Compound & Symmetry & Case & Method & Average volume per atom [Å³/atom] & measured \\
\hline
K4I3Cl & Pm-3m & - & PET-OMAD-S (machine-learned potential) & 40.3 & - \\
B2 PdCu & Pm-3m & pressurized to 20 GPa & GGA-PBE & 12.4 & PdCu (Pm-3m) at ambient pressure: volume = 13.34 Å³/atom (diffraction) \\
D022 TiAl3 & I4/mmm & - & GGA-PBE & 15.9 & - \\
InAl2N3 & P3m1 & - & LDA & 11.8 & - \\
NaN3 (sodium azide) & R-3m & - & AM05 & 15.4 & - \\
ZnSe (zinc selenide) & - & pressurized to 0.5 GPa & PBEsol+SOC & 22.3 & ZnSe (F-43m) at ambient pressure: volume = 22.76 Å³/atom (diffraction) \\
MgZnSe2 & P-4m2 & - & PBE+D3(BJ) & 25.0 & - \\
Ta3NbP4 & C2 & - & GGA-PBEsol & 15.5 & - \\